Ba2MgB2O6 (R-3m, No. 166)
functional: SevenNet-l3i5+D3(BJ) (machine-learned potential)
ΔEf: -2.85 eV/atom

Mg6Ga2N (Fm-3m)
functional: PBEsol
remark: without LO-TO splitting
highest-frequency Γ mode without LO–TO splitting: 481 cm^-1

Sr4NiAu (P4/mmm, No. 123)
functional: PBEsol
ΔEf: -0.17 eV/atom

BaHfBi2O8 (C2/m, No. 12)
functional: r²SCAN+D3(BJ)-ATM
remark: doubtful
harmonic average of the effective mass of holes over crystal directions: 2.318 m_0

CsRbHgTe (I-4m2)
functional: r2SCAN
lattice parameter along the a axis: 6.239 Å
lattice parameter c: 8.825 Å
density ρ: 5.284 g/cc
average nearest-neighbor distance ⟨dNN⟩: 3.821 Å
mean bond length at the Hg site for 8-fold coordination: 3.821 Å

ZnAl4Sb4S (R3m), +2.25% shear strain between [0001] and [1-100]
functional: PBEsol
remark: without LO-TO splitting
highest-frequency Γ mode without LO–TO splitting: 429 cm^-1

niobium(II) sulfide (NbS) (Cm, No. 8)
functional: r²SCAN+rVV10
N(E) within ~0.2 eV of EF: 0.242 states/eV per atom
Fermi-surface average of vF: 2.363 10⁵ m/s

SnSi2Ge3 (I-4m2), +2% uniaxial strain along [001]
functional: r2SCAN
lattice parameter along the a axis: 4.027 Å
lattice parameter c: 17.59 Å
density ρ: 4.573 g/cc
average nearest-neighbor distance ⟨dNN⟩: 2.461 Å
distance from germanium to the closest atom in its first coordination shell: 2.430 Å
longest Ge bond length in the first coordination shell: 2.606 Å

TlBiO4 (Cmmm, No. 65)
functional: SevenNet-0 (machine-learned potential)
remark: doubtful: the cells may differ in a second way, such as a distortion that only some of them made, so their differences needn't come from the stated change
atomic volume: 15.1 A^3/atom

MnPd2Ga (Fm-3m, No. 225)
functional: HSE06
N(E) within ~0.2 eV of EF: 0.347 states/eV per atom
spin polarization near EF: -13.40 %
highest spin magnetic moment among all atomic sites: 4.432 μB

ordered Cd0.2Zn0.8Te (P3m1, No. 156)
functional: r2SCAN
ΔEf: -0.55 eV/atom

Ba2InO3Br (P4/nmm, No. 129), +2% (001) biaxial strain, out-of-plane dimension fixed
functional: HSE06
calculated minimum vertical band gap: 3.576 eV

BaCdOPo (P63mc), +0.75% biaxial strain in the (10-10) plane
functional: PBEsol
remark: doubtful
mean high-frequency relative permittivity: 7.742
mean long-wavelength refractive index: 2.783

Hf5AlC2 (P-6m2, No. 187)
functional: r2SCAN
N(E) within ~0.2 eV of EF: 0.355 states/eV per atom

Ti6N (Cmmm, No. 65)
functional: MACE-MPA-0 (machine-learned potential)
ΔEf: -0.53 eV/atom

CuAl (P2/m)
functional: MACE-MPA-0 (machine-learned potential)
atomic volume: 13.6 A^3/atom
expt.: CuAl (C2/m): volume 14.03 Å³/atom (diffraction)

LaSeCl (F-43m)
functional: TASK
remark: doubtful
harmonic average of the effective mass of holes over crystal directions: 0.956 m_0

zinc-blende GaN (F-43m), -3% uniaxial strain along [111]
functional: WC
elastic strain energy: 11.85 meV atom⁻¹
applied uniaxial stress (σ > 0 for tension): -10.42 GPa

BaY (Cmmm, No. 65)
functional: WC
lowest zone-center optical phonon frequency (negative if imaginary): -37.02 cm^-1

Co2Si (P-62m)
functional: r2SCAN
density ρ: 7.305 g/cc
average nearest-neighbor distance ⟨dNN⟩: 2.259 Å
lattice parameter along the a axis: 5.773 Å
lattice parameter c: 3.448 Å
average Co-site bond length (first coordination sphere): 2.471 Å
expt.: Co2Si (α (orthorhombic), Pnma): density 7.42 g/cm³

Pd3AgAuSn (Pm)
functional: PBEsol+DMFT
calculated bandgap energy: 0.00 eV

TiV2Si2C5 (P3m1, No. 156)
functional: LDA
N(E) within ~0.2 eV of EF: 0.491 states/eV per atom

ordered Cd0.375Zn0.625S (P3m1, No. 156), in the unit cell of Mg3Zn5S8
functional: r2SCAN
calculated minimum vertical band gap: 1.964 eV

TiRuFeGe (F-43m, No. 216)
functional: TASK
harmonic average of the effective mass of holes over crystal directions: 0.209 m_0

LaSc2In3 (P4/mmm, No. 123)
functional: vdW-DF3-opt1
compression modulus: 66 GPa

B3AlN2As2 (Cm, No. 8)
functional: BLYP
atomic volume: 11.6 A^3/atom

KB3S5 (P1, No. 1)
functional: HSE06
calculated bandgap energy: 3.60 eV

TaNb2Mo5 (I4/mmm, No. 139), (001) biaxial strain, ε = -0.5%
functional: rev-vdW-DF2
atomic volume: 16.4 A^3/atom

Sc2SeTe (P63/mmc)
functional: r2SCAN
ΔEf: -1.53 eV/atom

Al2GeS (I-42d, No. 122)
functional: PET-OMAD-S (machine-learned potential)
Hill-averaged shear modulus GH: 29.96 GPa
E_VRH: 77.61 GPa
c11: 87.59 GPa
c12: 52.85 GPa
c13: 48.16 GPa
c33: 94.72 GPa

Sc4SiGeS2 (I-4m2)
functional: r2SCAN
ΔEf: -1.52 eV/atom

Hg3S2Te (P63mc, No. 186)
functional: PBEsol
remark: without LO-TO splitting
highest-frequency Γ mode without LO–TO splitting: 269 cm^-1